Computed values

compound, symmetry, case, theory, remark, result, lab value
orthorhombic V2SSe3, Pmn21, +3% biaxial strain in the (001) plane, hybrid DFT (HSE06), -, max. atomic spin moment ms 1.590 Bohr magnetons, -
hexagonal ScAuGa, P-62m, -, DFT (r2SCAN), -, D_calc 9.460 g cm⁻³; average nearest-neighbor distance ⟨dNN⟩ 2.738 Å; a 7.312 Å; unit-cell edge length c 3.544 Å; shortest interatomic distance involving Au 2.667 Å, -
orthorhombic Ti3FeO6, Cmc21, -, DFT (PBEsol), -, total magnetic moment per atom 0.20 μB per atom, -
monoclinic Ge7Si5, Pm, -, DFT (LDA), -, hole effective mass mh* harmonically averaged over directions 0.117 m_0, -
tetragonal Pt4AgZn3, I4/mmm, -, DFT (r2SCAN), -, calculated band gap 0.00 eV, -
tetragonal La, I4/mmm, -, DFT (PBEsol), -, electronic DOS in a window of about ±0.4 eV centered on the Fermi energy 1.605 states/eV per atom; ω_max(Γ) of the simulation cell 102.6 cm^-1, -
monoclinic Ca2ZrSnS6, P21/c, -0.8% biaxial strain in the (001) plane, DFT (PBEsol), -, calculated band gap 0.80 eV, -
tetragonal RbKH2I4, I422, -1.5% uniaxial strain along [100], SevenNet-l3i5+D3(BJ) (machine-learned potential), -, elastic strain energy 0.316 meV atom⁻¹; σ_uniaxial (tensile > 0) -0.196 GPa, -
C4Br6, R-3m, at 4.5 GPa, HSE06+D3, -, V/N 21.8 Å³ per atom, -
triclinic C14H16Cl2N2O6, P-1, -, DFT (LDA), doubtful, hole effective mass mh* harmonically averaged over directions 5.521 m_0, -
hexagonal Zr2RuSi3, P63/mmc, -, DFT (LDA), -, electronic DOS in a window of about ±0.4 eV centered on the Fermi energy 0.574 states/eV per atom, -
MgSc4Ir2, R-3m, -, rMS-RPBEl, -, V/N 20.1 Å³ per atom, -
trigonal Ga4NP2As, P3m1, P3m1 order with 10% unlike pairs, DFT (r2SCAN), -, total energy minus that of the P3m1 configuration in which 20% of pairs are unlike -1.055 meV atom⁻¹, -
cubic Ba2ZnSeO6, Fm-3m, "+2.4% uniaxial strain along [001], other dimensions held", hybrid DFT (HSE06), -, calculated Eg^dir 1.227 eV; elastic strain energy 2.860 meV atom⁻¹; σ_uniaxial (tensile > 0) 3.277 GPa, -
tetragonal Sr2Sc2O5, P4/mmm, -1.5% biaxial strain in the (100) plane, rigid-ion Morse (force field), -, elastic strain energy 3.372 meV atom⁻¹; avg. in-plane stress (+ = tension) -2.574 GPa, -
monoclinic SiP, C2/m, -, GW (G0W0@HSE06), -, calculated band gap 1.80 eV, SiP (Cmc21): band gap = 1.71 eV
Ba2SrIn3Ge3H3, R3, -, DFT (r2SCAN), -, heat of formation -0.55 eV/atom, -
Ga3Al3As2Sb4, P3m1, -, DFT (r2SCAN), -, heat of formation -0.27 eV/atom, -
alpha-NiMoO4, -, +1.6% biaxial strain in the (100) plane, hybrid DFT (HSE06), -, average electron effective mass 1.58 m_0, -
cubic Ba2AlNbO6, Fm-3m, -, DFT (r2SCAN), -, calculated band gap 3.51 eV, -
triclinic Sr3PbCu2O6, P-1, P-1 order with 39% unlike pairs, SevenNet-l3i5 (machine-learned potential), -, energy per atom referenced to the C2 atomic arrangement 3.986 meV atom⁻¹, -
orthorhombic CrMn2Ir3, Amm2, -, vdW-DF2, -, electronic DOS in a window of about ±0.2 eV centered on the Fermi energy 0.900 states/eV per atom, -
trigonal Cd2Pb2Se3Te, P3m1, on the lattice of Cd2Hg2Se3Te, DFT (r2SCAN), -, average nearest-neighbor distance ⟨dNN⟩ 2.677 Å; mean Pb-site bond distance (CN = 4) 2.824 Å, -
tetragonal NdBi2O4Cl, P4/mmm, -, hybrid DFT (HSE06), -, max. atomic spin moment ms 2.827 Bohr magnetons, -
orthorhombic In2Te3, Fdd2, -, MS0, doubtful: it includes the strain energy of another functional's geometry, heat of formation -0.16 eV/atom, In2Te3 (F-43m): formation enthalpy = -191.7 kJ/mol
MgAgAs-type TiPtGe, -, +0.75% uniaxial strain along [110], DD-RSH-CAM, -, calculated Eg^dir 2.403 eV, -
B2 NiHf, Pm-3m, -, hybrid DFT (HSE06), -, heat of formation -0.34 eV/atom, "NiHf (Cmcm): formation enthalpy = -96.6 kJ/mol, or -0.5006 eV/atom (298 K, direct synthesis calorimetry)"
MgTlO6Cl, P312, -, SevenNet-0 (machine-learned potential), without LO-TO splitting, highest-frequency Γ mode without LO–TO splitting 600 cm^-1, -
tetragonal ScCr2Ge2, I4/mmm, -0.5% biaxial strain in the (001) plane, HSEsol, -, total magnetic moment per atom 0.00 μB per atom, -
monoclinic CaY2TiP4, P2/m, -, MACE-MPA-0 (machine-learned potential), -, wavenumber of the lowest-lying optical phonon at the Brillouin zone centre (negative if imaginary) 66.52 cm^-1, -
ErTi2Ga4, I4/mmm, +1.5% biaxial strain in the (001) plane, DFT (PBEsol), -, total magnetic moment per atom 0.38 μB per atom, unstrained ErTi2Ga4 (I4/mmm): saturation moment per atom = 1.286 μB (magnetisation)
trigonal WMoSSe2Te, P3m1, +1% biaxial strain in the (0001) plane, BEEF-vdW, -, calculated band gap 0.00 eV, -